Simulation summary

We ran LDA on GaAl2NSb2 (Cm) and found that its E_form is -0.33 eV per atom.

We ran PBE on Ti2NbCN2 (P3m1) (on the lattice of Hf2NbCN2) and found that its calculated band gap is 0.00 eV.

We ran PBEsol on ordered AlSb0.5P0.5 (P-4m2) and found that its max. Γ phonon freq. (computed cell) is 383.6 cm⁻¹ and its ΔH_mix relative to AlP (F-43m) and AlSb (F-43m) is 70.30 meV per atom.

In the lab, KTaO3 (Pm-3m) at ambient pressure shows a thermal conductivity of 13.4 W/(m K) (300 K, 3-omega). We ran PET-OMat-S (machine-learned potential) on cubic potassium tantalate (at a pressure of 15 GPa) and found that its average lattice thermal conductivity at 300 K is 19.89 W m⁻¹ K⁻¹ and its average lattice thermal conductivity of the isotopically pure crystal at 300 K is 20.01 W m⁻¹ K⁻¹.

We ran PBEsol on MoWC (Pmn2_1) and found that its E_form is -0.16 eV per atom.

In experiments on Y2C (R-3m) at ambient pressure, the resistivity is 217 μΩ cm (polycrystal, 300 K). We ran PBEsol on diyttrium carbide (R-3m) (at a pressure of 3 GPa) and found that its phonon contribution to the basal-plane electrical resistivity at 300 K is 39.90 μΩ-cm, its e-ph resistivity at 300 K (I ∥ c) is 86.80 μΩ-cm, its electron-phonon coupling strength λ is 0.294 and its electron mean free path at 300 K is 3.909 nm.

When boron nitride (Fmm2) ((010) in-plane biaxial strain of +1%) is calculated with GFN1-xTB (tight binding), the total energy per atom referenced to zero strain is 6.032 meV per atom and the mean biaxial stress (tension positive) is 10.16 GPa.

When PtCu (P63/mmc) is calculated with SCAN, the E_form is 0.30 eV per atom.

In experiments on InP (F-43m), the band gap is 1.35 eV (300 K). When zinc-blende InP (F-43m) is calculated with PBE, the calculated band gap is 0.66 eV.

We ran PBEsol on Y2ScInN4 (R-3m) and found that its c13 is 94.97 GPa, its c33 is 340.1 GPa, its c44 is 94.31 GPa, its VRH Poisson's ratio is 0.250, its vL (polycrystal) is 7.215 km/s and its transverse acoustic velocity vT in polycrystalline form is 4.167 km/s.

When TlYS2 (R-3m) (in the unit cell of TlBiS2) is calculated with PBEsol, the ⟨dNN⟩ is 2.873 Å and the ⟨d⟩ from the Y site to its 6 NNs is 2.760 Å.

When NiAs-type SnCu (P63/mmc) (-1% uniaxial strain along [0001]) is calculated with PBEsol, the DOS near EF (about ±0.2 eV) is 0.327 states/eV per atom, the mean magnitude of the group velocity on the Fermi surface is 11.64 10⁵ m/s, the directionally averaged bare plasma frequency is 8.271 eV, the basal-plane Drude plasma energy ħω_p is 8.576 eV, the Drude ħω_p (c-axis component) is 7.625 eV and the ρ0λ averaged over transport directions is 8.923 10⁻¹⁶ Ω m².

When MoSiC2 (P63mc) is calculated with MS2 (remark: doubtful: it includes the strain energy of another functional's geometry), the E_form is 0.39 eV per atom.

When AlB2-type NbB2 (P6/mmm) is calculated with r2SCAN, the DOS near EF (about ±0.2 eV) is 0.332 states/eV per atom, the mean magnitude of the group velocity on the Fermi surface is 8.486 10⁵ m/s, the directionally averaged bare plasma frequency is 8.679 eV, the basal-plane Drude plasma energy ħω_p is 8.555 eV, the Drude ħω_p (c-axis component) is 8.922 eV and the ρ0λ averaged over transport directions is 5.985 10⁻¹⁶ Ω m².

When MgZn2SSe2 (I-4m2) is calculated with PBEsol, the compression modulus is 63 GPa.

When HfTaCN (P4/mmm) is calculated with PET-OMAD-S (machine-learned potential), the compression modulus is 272 GPa.